β-cristobalite SiO₂ (I4̄2d), N substituting for O (NO), 1/16 substitution; DFT-PBEsol; substitution energy 5.3 eV
CaMn₂Ge₂ (100) (I4/mmm), d_slab = 5.9 Å; DFT-PBEsol; mean nearest-neighbour distance 2.517 Å; vertical distance between the film's topmost and bottommost nuclei 4.112 Å; shortest interatomic distance 2.367 Å
Ge2SbGaTe5 (P3m1), neutral Ge-on-Te antisite (next to 3 Sb), 36-atom cell, from the pure elements; SevenNet-0 (machine-learned potential) (remark: doubtful: it includes the strain energy of another functional's geometry); formation enthalpy 1.0 eV
hcp Pd (P63/mmc), (10-10) surface, 7.1 Å film; DFT-PBEsol (remark: doubtful: the cells may differ in a second way, such as a distortion that only some of them made, so their differences needn't come from the stated change); mean nearest-neighbour distance 2.659 Å; vertical distance between the film's topmost and bottommost nuclei 4.652 Å; shortest interatomic distance 2.659 Å
PbSn₄Se₅ (100) (I4/mmm), d_slab = 4.3 Å; DFT-PBE; mean nearest-neighbour distance 2.796 Å; vertical distance between the film's topmost and bottommost nuclei 2.156 Å; shortest interatomic distance 2.784 Å
HfNbAl₆ (C2/m); DFT-PBE; density of states within about 0.4 eV of the Fermi energy 0.266 states/eV per atom
1T-TiSe₂, 2D slab, 3-layer; r2SCAN+rVV10; workfunction 5.5 eV
CoAg (R3̄m), Cd substituting for Ag (CdAg), 1/16 substitution; DFT-PBEsol; substitution energy -0.2 eV
fcc La (001) (Fm3̄m), d_slab = 15.4 Å; DFT (r2SCAN); density of states within about 0.2 eV of the Fermi energy 1.673 states/eV per atom
Ba₃ZrTi₂O₉ (Cmm2), neutral missing Ba atom (VBa) (site 2 of 2), 30-atom host supercell, chemical potentials taken from the elemental phases; SevenNet-0+D3(BJ) (machine-learned potential); formation enthalpy 8.7 eV
thortveitite-type Y₂Si₂O₇; HSE06@PBE; calculated maximum gap around the Fermi energy 6.572 eV; calculated energy gap between occupied and unoccupied states 6.572 eV
Ti₂VPt (Fm3̄m), Zn substituting for Pt (Zn_Pt), 1/8 substitution; DFT (r2SCAN); substitution energy 1.9 eV
LiIO3 (P3); TPSS; calculated maximum gap around the Fermi energy 3.881 eV; calculated energy gap between occupied and unoccupied states 3.881 eV; vs experiment: LiIO3 (P63): band gap 4.43 eV (experimental indirect gap at room temperature)
ordered Cd₀.₅Zn₀.₅Te (P3m1); DFT (r2SCAN); calculated maximum gap around the Fermi energy 1.230 eV; calculated energy gap between occupied and unoccupied states 1.230 eV
cubic AlSb (110), d_slab = 6.6 Å; HSE06@PBE; IP 5.2 eV; vs experiment: ionisation energy 5.22 eV ((110) face)
ordered Sc₀.₈Al₀.₂N (I4/mmm); DFT-PBE; cell volume per atom 11 Å³/atom